Simulation summary

| Compound | Symmetry | experiment | Method | Calculated electronic band gap [eV] |
|---|---|---|---|---|
| MnGdSrGeO6 | P2_1, monoclinic | - | r2SCAN+U | 0.98 |
| ScPd2O4 | I4_1/a, tetragonal | - | r2SCAN | 0.00 |
| NaBaTaTcO6 | F-43m | - | HSE06 | 1.61 |
| Al2Mn2O7 | P2/m, monoclinic | - | HSE06 | 2.53 |
| RuNbO5 | P2/c | - | r2SCAN+rVV10 | 0.43 |
| Zn2MnNb3C | Fd-3m, cubic | - | PBEsol | 0.00 |
| GaCuCs4Po4 | I222, orthorhombic | - | HSE06 | 1.73 |
| ZnCu4O3 | C2, monoclinic | - | r2SCAN | 0.86 |
| AuGa3O6 | P21/m | - | r2SCAN | 0.76 |
| MoMn2O6 | P-1, triclinic | - | HSE06 | 2.88 |
| IrScS3 | R-3, rhombohedral | - | r2SCAN+rVV10 | 1.38 |
| ZrMg2B4O10 | Pc, monoclinic | - | HSE06 | 5.56 |
| CdCl2-type nickel chloride | - | band gap = 4.7 eV (single crystal, 100 K, photoconductivity) | r2SCAN+U+rVV10 | 3.19 |
| BaV2O2F8 | I-42d | - | HSE06 | 5.85 |
| Bi2Hg3P4 | C2/m, monoclinic | - | r2SCAN+rVV10 | 0.00 |
| Fe3BaCsO6 | P2_1, monoclinic | - | r2SCAN+U | 3.07 |